Simulation summary

formula; space group; system; theory; remark; volume [Å³/atom]; experimental value
CaO8Rb2Se2; R-3m, no. 166; -; OFR2; -; 15.4; -
As3SrW; C2/m, no. 12; -; PBEsol; -; 26.2; -
ZrRuFePb; F-43m; -; PBEsol; -; 16.2; -
IrPbRhSc3; I4/mmm, no. 139; -; PBEsol; -; 18.9; -
Al2AuGeSr; I4mm, no. 107; -; PET-MAD-S 1.6 (machine-learned potential); -; 21.0; -
Ti5Mo4Ni; P4/mmm; -; EAM (force field); -; 16.0; -
GaIn3SSe2Te; Pm, no. 6; -; HSE06+D3; -; 29.7; -
ordered Ta0.5Nb0.5B2; Cmmm, no. 65; -; r2SCAN; -; 9.2; -
V6CrGe; Pm-3; at 6 GPa; r2SCAN; -; 12.7; -
Pt2SSe5Sn; P3m1, no. 156; -; r2SCAN+rVV10; -; 22.5; -
C2H7N3S2; P-1; -; r2SCAN+D3(BJ); -; 9.6; -
AuMgY2; Fm-3m, no. 225; +2% biaxial strain in the (111) plane; r2SCAN; -; 25.4; -
GeO8Pb3; P2, no. 3; -1.5% biaxial strain in the (001) plane; PET-OMat-S (machine-learned potential); -; 12.9; -
Ge2N8SiSn3; R3m, no. 160; -0.5% uniaxial strain along [1-100]; PBEsol; -; 11.2; -
Si; Pm-3m; +2.25% biaxial strain in the (001) plane; optB88-vdW; doubtful: the k-mesh, or the interpolation on it, may be too coarse; 17.8; unstrained Si (Fd-3m): volume 20.02 Å³/atom (300 K, diffraction)
MgO16P4Pb2Zn; C2/m, no. 12; -; r2SCAN; -; 11.9; -
BiGe2ScTe5; P3m1, no. 156; -2% biaxial strain in the (0001) plane; r2SCAN+rVV10; -; 28.9; -
GaSbSc2; Cmcm, no. 63; -3.6% uniaxial strain along [001]; CHGNet 0.3.0 (machine-learned potential); -; 22.8; -
Cd5Mg3S7Te; Cm, no. 8; -; SG4; -; 24.9; -
HfO6RuSr2; C2/m, no. 12; at 10 GPa; PBEsol; -; 12.1; -
AlAu2Li; Fm-3m, no. 225; -; TM; -; 14.9; -
CaIn2Te4; I422, no. 97; -; HSE06; -; 34.3; -
Se3Sn4Ta4Te; I4mm, no. 107; -; rVV10; -; 24.4; -
CCa2Fe2Pb2; C2/m, no. 12; -3% biaxial strain in the (001) plane; PET-OMAD-S (machine-learned potential); -; 19.2; -
Al3Pt2; P-3m1, no. 164; -2% uniaxial strain along [11-20]; PET-MAD-S 1.6 (machine-learned potential); -; 15.9; -
SZn; P63mc, no. 186; -; PET-OMat-S (machine-learned potential); -; 20.2; SZn (8-layer polytype, P63mc): volume 19.71 Å³/atom (diffraction)
KU2Se6; Immm; -; MACE-MPA-0 (machine-learned potential); -; 27.5; volume 27.17 Å³/atom (153 K, diffraction)
MoVTe4; P-3m1; +2% biaxial strain in the (0001) plane; rev-vdW-DF2; -; 25.8; -
A15 Ta; -; -; MACE-MPA-0 (machine-learned potential); -; 18.7; Ta (P-421m): volume 18.41 Å³/atom (diffraction)
GaMoPt; Cmmm, no. 65; -; HSE06; doubtful: it relaxed to a cell whose proportions differ from the given one's by over 8%; 15.1; -
AgGaMg2O3Se; Cm, no. 8; -; HSE06; -; 15.0; -
Al2LaO6Y; Pmma, no. 51; Pmma order with 67% unlike pairs; r2SCAN; -; 10.5; -